Crystal	Space group	System	Theory	Volume [Å³ per atom]	expt.
CsScMo2O8	P-3m1	+0.5% uniaxial strain along [1-100]	DFT (PBE)	21	-
MgCu2Se2	P-4m2	+0.5% uniaxial strain along [100]	PBE+D3(BJ)	19	-
FeLi3O3	Pnma, no. 62	-	PBE+U	10	-
Ba3O9Ti2Zr	P4mm, no. 99	-	SevenNet-l3i5 (machine-learned potential)	14	-
KLaO6Sn2	Fm-3m, no. 225	-	LDA+U	13	-
HfTiC2	R-3m	-1.5% biaxial strain in the (0001) plane	DFT (r2SCAN)	11	-
calcite-type scandium borate	-	-	MACE-MPA-0 (machine-learned potential)	10	volume 9.93 Å³/atom (diffraction)
white tin (tin)	-	-	GFN1-xTB (tight binding)	22	volume 27.05 Å³/atom (diffraction)
FNiPSn	P4/mmm, no. 123	at 8 GPa	DFT (PBE)	16	-
SiSn	C2/c, no. 15	-	PET-OMAD-S (machine-learned potential)	24	-
SrNiMn3O8	R-3m	-	PBE+U	14	-
NbY	Cm, no. 8	-	PET-OMat-S (machine-learned potential)	25	-
C5Si4Sn	R3m, no. 160	uniaxial strain ε = +3% along [11-20]	DFT (PBEsol)	12	-
O6Si2Sn	C222, no. 21	(100) in-plane biaxial strain of +1.5%	DFT (PBE)	17	-
Ga3InP4	P3m1, no. 156	-	GFN1-xTB (tight binding)	23	-
MoReS3Se	P3m1, no. 156	-	PBE+D3(BJ)	18	-
In (indium)	Im-3m, no. 229	-	DFT (LDA)	25	In (I4/mmm): volume 26.14 Å³/atom (diffraction)
InGaN2	P-4m2	+2% uniaxial strain along [100]	DFT (PBEsol)	13	-
In3Ga2Al2P7	R3m	+2.4% biaxial strain in the (10-10) plane	PET-OMat-S (machine-learned potential)	24	-
Hf2O6PbSr	Pmm2, no. 25	-	DFT (r2SCAN)	14	-
Al2SSe	R3m, no. 160	-	optB88-vdW	24	-
9R Li	R-3m	-	MEAM (force field)	21	volume 21.06 Å³/atom (20 K, diffraction)
siderite (iron carbonate)	R-3c, no. 167	(0001) in-plane biaxial strain of +0.8%	SevenNet-l3i5 (machine-learned potential)	10	unstrained FeCO3 (R-3c): volume 9.75 Å³/atom (diffraction)
AlB5N6	R32, no. 155	uniaxial strain ε = -0.8% along [11-20]	MACE-MPA-0+D3(BJ) (machine-learned potential)	9	-
GaInTe2	P-6m2, no. 187	-	PBE+D3(BJ)	32	-
V2S5 (vanadium pentasulfide)	I4/mmm, no. 139	at 1.5 GPa	DFT (PBE)	28	-
rock-salt yttrium antimonide	-	at 4.5 GPa	MACE-MPA-0 (machine-learned potential)	28	YSb (Fm-3m) at ambient pressure: volume 29.28 Å³/atom (diffraction)
As3In6P2Sb	P3m1, no. 156	(0001) in-plane biaxial strain of +3%	PET-OMAD-S (machine-learned potential)	23	-
IrMoO5	Amm2, no. 38	(001) in-plane biaxial strain of +2.4%	MACE-MPA-0 (machine-learned potential)	14	-
O4SiSn	C2, no. 5	-	DFT (PBEsol)	18	-
AgCd2GaO4	P2/m	-	DFT (PBE)	13	-
Fe5Ni4Pt3	Pm, no. 6	(001) in-plane biaxial strain of -1.2%	DFT (PBEsol)	12	-